DFT results

## LiNaSO4 [I-4]
PBEsol results
elastic constant C33: 46.00 GPa
elastic constant C44: 14.46 GPa
Poisson's ratio (Hill average): 0.342
longitudinal speed of sound in a polycrystal: 5.012 km/s
transverse speed of sound in a polycrystal: 2.455 km/s
elastic Debye temperature: 343.7 K

## rutile SnO2 [P4_2/mnm], (100)-plane biaxial strain: +0.75%
HSE06 results
computed band gap: 2.71 eV
observed: SnO2 (P42/mnm): band gap 3.6 eV (n-type)

## In2NiCu [P4/mmm]
PET-OMat-S (machine-learned potential) results
volume: 16.3 Å³/atom

## LiInS2 [I4_1/amd]
HSE06@PBE results
computed band gap: 1.77 eV
observed: LiInS2 (orthorhombic wurtzite-type (beta-NaFeO2 type), Pna21): band gap 3.57 eV (single crystal, 300 K, optical absorption edge)

## Gd3GaC [Pm-3m]
PBEsol results
net moment: 4.24 μB/atom

## ZrSe2 [R3m], lattice fixed to that of MoSe2
r²SCAN+D3(BJ) results
remark: without LO-TO splitting
top optical phonon: 292 cm-1

## TiCrNiAl [F-43m], -2.4% [001] uniaxial strain
r2SCAN results
lowest optical phonon at the zone centre (negative if imaginary): 143.0 cm⁻¹

## ScGeTe3 [P-31m], lattice fixed to that of ScSiTe3
DD-r²SCANH results
computed band gap: 0.90 eV

## Cs2AgBr [R3m]
r2SCAN results
lowest optical phonon at the zone centre (negative if imaginary): 40.95 cm⁻¹

## In2C3N6 [R32]
r²SCAN+SOC results
mean electron mass: 1.24 m_e

## WMo5C6 [P-6m2]
PBEsol results
phonon-limited resistivity at 300 K: 8.4 μΩ cm

## Ga3NAs2 [I-4m2], (001)-plane biaxial strain: +1.5%
PBEsol results
energy relative to the unstrained cell: 3.589 meV/atom
mean in-plane stress, positive in tension: 2.079 GPa

## CdZn6S7 [R3m]
PET-OMAD-S (machine-learned potential) results
lowest optical phonon at the zone centre (negative if imaginary): 32.09 cm⁻¹
mean lattice thermal conductivity at 300 K: 14.63 W/(m K)
lattice thermal conductivity across the c axis at 300 K: 16.04 W/(m K)
lattice thermal conductivity along the c axis at 300 K: 11.82 W/(m K)
mean lattice thermal conductivity at 300 K with a single isotope of each element: 15.81 W/(m K)

## In5AlP4Bi2 [P3m1]
LDA results
computed band gap: 0.00 eV

## AgSc2BiSe2 [I-4m2]
r2SCAN results
mean electronic relative permittivity: 7.520
long-wavelength refractive index (mean over directions): 2.742

## Cs3Au2Br [Immm]
vdW-DF3-opt2 results
energy of formation: -0.87 eV/atom